compound & symmetry & system & theory & result & observed \\
\hline
B27 TiSi & - & - & DFT (PBE) & volume 14.9 Å³/atom & - \\
Cu2ZnGeSe4 & I-4 & - & rev-vdW-DF2 & calculated band gap 0.00 eV & band gap = 1.38 eV (powder, diffuse reflectance) \\
B2 ScRh & Pm-3m & - & revTPSS & volume 16.3 Å³/atom & volume = 16.45 Å³/atom (diffraction) \\
C15 HfV2 & Fd-3m & - & rVV10 & magnetic moment 0.00 μB/atom & - \\
NaCl-type LiBr & - & - & DFT (r2SCAN) & formation energy -1.74 eV/atom & formation enthalpy = -350.2 kJ/mol, or -1.815 eV/atom (298 K) \\
orthorhombic CsPbBr3 & - & - & vdW-DF-cx & lattice constant a 8.425 Å; lattice constant b 11.735 Å; lattice constant c 7.941 Å & a = 5.874 Å (perovskite, on the paper's own axes) \\
zinc-blende AlSb & - & - & B3LYP & volume 30.4 Å³/atom & volume = 28.86 Å³/atom (diffraction) \\
LiBa4Ta3O12 & P6_3mc & - & r²SCAN+D3 & calculated band gap 3.71 eV & - \\
chalcopyrite MnGeAs2 & - & - & LAK & lattice constant a 5.928 Å; lattice constant c 11.333 Å & - \\
K2CuIn3Se6 & C2/c & structure relaxed with r2SCAN+rVV10 & PBE0 & calculated least direct gap 2.50 eV & - \\
CsGeB3O7 & Pna2_1 & - & revTPSS & volume 14.3 Å³/atom & volume = 13.69 Å³/atom (293 K, diffraction) \\
B1 RbF & - & - & PET-MAD, Reuss's bound at 300 K, on a structure that the potential relaxed and DFT didn't & bulk modulus 24 GPa & bulk modulus = 26.2 GPa \\